Compound  Space group  Case  Functional  Remark  Result  experimental value
Ni3CuAl2  P-6m2  -  MACE-MPA-0 (machine-learned potential)  -  cell volume per atom 11.9 A^3/atom  -
CoFe  R-3m  ε_[0001] = -0.75%, uniaxial  MEAM (force field)  -  strain energy 2.962 meV/atom; stress along the uniaxial loading direction (positive for tension) -6.305 GPa  -
NaCrOF3  P21  -  PBE+U  -  cell volume per atom 13.7 A^3/atom  -
ordered GaP0.8As0.2  I-4  -  GW (G₀W₀@PBE)  -  calculated E_gap 1.95 eV  GaP0.8As0.2 (alloy, F-43m): band gap 2.06 eV (polycrystal, indirect, photovoltaic and luminescence)
CuGeO2  P4/nmm  -  rev-vdW-DF2  -  DOS near EF (about ±0.2 eV) 0.271 states/eV per atom  -
Sr2ZrTiO6  Fm-3m  -  PBEsol+U  -  calculated E_gap 2.66 eV  -
ZrTiO4  Cmmm  +1.5% uniaxial strain along [001]  LDA  -  longest center-to-vertex distance in the Zr coordination polyhedron 2.083 Å; mean strain normal to the load axis -0.505 %  -
Sn5SiGe6  P3m1  under biaxial strain of +2% in the (11-20) plane  GGA-PBEsol  -  ε⊥ (normal to the (11-20) plane) -1.321 %  -
TiIn  P4/mmm  -  r²SCAN  -  cell volume per atom 19.0 A^3/atom  -
Se (elemental selenium)  Pm-3m  -  LDA  -  DOS near EF (about ±0.2 eV) 0.488 states/eV per atom; mean Fermi speed 16.11 10⁵ m/s  -
K4CoGe2O7  P-1  -  PBE+U  -  net magnetic moment μ 0.21 μ_B/atom  -
Hf3ReS4Se4  P3m1  at 4 GPa  PBE+D3(BJ)  -  net magnetic moment μ 0.02 μ_B/atom  -
TiSiO4 (titanium orthosilicate)  I-4  -  GGA-PBE  doubtful  hole conductivity effective mass (directional harmonic mean) 1.681 m0  -
NbSe2 (niobium(IV) selenide)  -  2D form, using the NbS2 cell parameters  GGA-PBE  -  wavenumber of the lowest-lying optical phonon at the Brillouin zone centre (negative if imaginary) 127.0 1/cm  -
rock-salt scandium monophosphide  Fm-3m  -  r²SCAN  -  cell volume per atom 18.9 A^3/atom  volume 18.74 Å³/atom (diffraction)
CsCl-type TlI  Pm-3m  -  GGA-PBE  -  elastic tensor component C44 4.58 GPa; Poisson's ratio from the Hill-averaged bulk and shear moduli 0.326; isotropic aggregate VP 1.913 km s⁻¹; transverse wave speed cT in a polycrystalline solid 0.972 km s⁻¹; Debye temperature (elastic) 95.49 K  TlI (Cmcm): Debye temperature 103 K (polycrystal, calorimetric, specific heat at 1.7-20 K)